{"compound": "BaSiF6", "space_group": "R-3m", "method": "hybrid DFT (HSE06)", "cell length a [Å]": 7.254, "unit-cell parameter c [Å]": 7.018, "crystal density [g cm⁻³]": 4.353, "mean NN distance [Å]": 1.834, "smallest interatomic separation [Å]": 1.693, "lab value": "a = 7.185, c = 7.01 Å, density 4.279 g/cm³ (288 K)"}
{"compound": "Co", "space_group": "Fm-3m", "system": "substitutional antimony atom, on 1 of 27 sublattice sites", "method": "DFT (r2SCAN)", "cell length a [Å]": 3.549, "average nearest-neighbor distance at the 12-coordinate dopant site [Å]": 2.589, "change in average atomic volume [%]": 2.961}
{"compound": "NaCr3O8", "space_group": "C2/m", "system": "nitrogen-for-oxygen substitution (site 3 of 3), on 1 of 24 sublattice sites", "method": "DFT (LDA)", "total spin moment per cell [μB]": 8, "highest spin moment of any atom [μB]": 2.642}
{"compound": "HfTiSi", "space_group": "P31m", "system": "neutral missing silicon atom (next to 6 Hf and 3 Ti), cell size N_atoms = 27", "method": "DFT (r2SCAN)", "mean radial displacement of the defect's first coordination shell (positive outward) [Å]": 0.015, "largest displacement magnitude among host-lattice atoms [Å]": 0.070}
{"compound": "AgCu8(10-11) surface", "space_group": "R-3", "system": "d_slab = 7.6 Å", "method": "MS-B86bl", "electron work function [eV]": 4.2}
{"compound": "MnAg4Pt4", "space_group": "Cm", "method": "BEEF-vdW", "remark": "doubtful: it includes the strain energy of another functional's geometry", "ΔH_mix relative to MnPt8 (I4/mmm) and MnAg8 (I4/mmm) [meV atom⁻¹]": -8.801}
{"compound": "V4MoPt5(110) surface", "space_group": "P4/mmm", "system": "d_slab = 7.6 Å", "method": "CHGNet 0.3.0 (machine-learned potential)", "surface formation energy [J/m²]": 1.1}
{"compound": "MgCdZnSe3", "space_group": "Imm2", "method": "r²SCAN+D3(BJ)", "m_h* (harmonic average over directions) [m_e]": 0.392}
{"compound": "ZrTiMoIr", "space_group": "F-43m", "system": "neutral H interstitial, 32-atom cell, from the pure elements", "method": "hybrid DFT (HSE06)", "remark": "doubtful: it includes the strain energy of another functional's geometry", "E_f [eV]": -0.3}
{"compound": "Rb5ClI4", "space_group": "Immm", "system": "(100) surface, 10.0 Å film", "method": "hybrid DFT (HSE06)", "calculated energy band gap [eV]": 4.4}
{"compound": "TaAuAg", "space_group": "P4/nmm", "method": "DFT-PBEsol", "average volume per atom [Å3/atom]": 17}
{"compound": "Fe3Pt2Ni5", "space_group": "P2/m", "method": "DFT-PBEsol", "average volume per atom [Å3/atom]": 12}
{"compound": "Hf6RuAl2", "space_group": "P-62m", "system": "neutral antisite ruthenium on the hafnium sublattice (13-fold site), cell size N_atoms = 27", "method": "DFT (LDA)", "density of states within about 0.4 eV of the Fermi energy [states/eV per atom]": 0.919}
{"compound": "Sc4AuCu2Ga", "space_group": "R-3m", "system": "zinc-for-gold substitution, on 1 of 4 sublattice sites", "method": "r²SCAN+SOC", "density of states within about 0.4 eV of the Fermi energy [states/eV per atom]": 0.658}
{"compound": "K3Ag3Sb2", "space_group": "R-3m", "method": "DFT (LDA)", "electron band mass [m_e]": 0.19}
{"compound": "Nb3Al2", "space_group": "P4/mbm", "method": "DFT-PBEsol", "average volume per atom [Å3/atom]": 17}
{"compound": "Sr4Bi2O", "space_group": "P21/m", "system": "S substituting for O, 1 in 4", "method": "TM", "calculated energy of the lowest unoccupied state relative to the highest occupied state [eV]": 0.021}
{"compound": "SrAu4Sn", "space_group": "F-43m", "system": "barium-for-strontium substitution, on 1 of 4 sublattice sites", "method": "MACE-MPA-0 (machine-learned potential)", "ΔE_sub [eV]": 0.3}
{"compound": "EuBrI", "space_group": "Pnma", "method": "DFT-PBEsol", "cell length a [Å]": 8.235, "b-axis length [Å]": 4.667, "unit-cell parameter c [Å]": 9.575, "lab value": "a = 8.372, b = 4.74, c = 9.799 Å (293 K, diffraction, on the paper's own axes)"}
{"compound": "Ag2Cu4O7F", "space_group": "P1", "system": "middle pair", "method": "hybrid DFT (HSE06)", "remark": "doubtful: it includes the strain energy of another functional's geometry", "pair interaction energy (negative = attractive) [eV]": -0.352}
{"compound": "MgY2N", "space_group": "P63/mmc", "system": "cadmium-for-magnesium substitution, on 1 of 8 sublattice sites", "method": "r²SCAN+rVV10", "remark": "doubtful: it includes the strain energy of another functional's geometry", "ΔE_sub [eV]": -0.4}
{"compound": "NbPd2Al3", "space_group": "P4/mmm", "system": "vanadium-for-niobium substitution, on 1 of 4 sublattice sites", "method": "hybrid DFT (HSE06)", "remark": "doubtful: it includes the strain energy of another functional's geometry", "ΔE_sub [eV]": 0.4}
{"compound": "ZrPd2Cu", "space_group": "Pmmn", "method": "DFT (LDA)", "density of states within about 0.4 eV of the Fermi energy [states/eV per atom]": 0.436}
{"compound": "Ga2S3", "system": "Co substituting for Ga (6-fold site) in a sheet, 1 in 16", "method": "HISS", "remark": "doubtful", "ionisation energy [eV]": 7.6}
{"compound": "CaH2PbO2Br2", "space_group": "Cm", "method": "HLE16", "remark": "doubtful", "m_h* (harmonic average over directions) [m_e]": 2.835}
{"compound": "SrLa2ZrO6", "space_group": "R3", "system": "neutral antisite strontium on the lanthanum sublattice (site 1 of 2), pure-element reservoirs, 70-atom supercell", "method": "DFT-PBEsol", "E_f [eV]": 3.7}
{"compound": "Ta2Ni3Zn(10-10) surface", "space_group": "P63/mmc", "system": "d_slab = 4.2 Å", "method": "DFT (r2SCAN)", "electron work function [eV]": 4.1}
{"compound": "TaMo10(100) surface", "space_group": "C2/m", "system": "d_slab = 11.2 Å", "method": "EAM (force field)", "surface formation energy [J/m²]": 2.6}
{"compound": "AgCu(100) surface", "space_group": "P4/nmm", "system": "d_slab = 8.5 Å", "method": "vdW-DF3-opt2", "electron work function [eV]": 4.6}
{"compound": "Pt3NiAl4", "space_group": "P4/mmm", "system": "neutral missing platinum atom (14-fold site), pure-element reservoirs, 32-atom supercell", "method": "r²SCAN-L", "remark": "doubtful: it includes the strain energy of another functional's geometry", "E_f [eV]": 1.0}
{"compound": "Ca4Au2Ge", "space_group": "R-3m", "method": "DFT-PBEsol", "remark": "without LO-TO splitting", "highest Γ-point phonon frequency [1/cm]": 203}
{"compound": "InSn2(001) surface", "space_group": "I4/mmm", "system": "d_slab = 7.4 Å", "method": "r²SCAN+rVV10+SOC", "remark": "doubtful", "density of states within about 0.2 eV of the Fermi energy [states/eV per atom]": 0.674}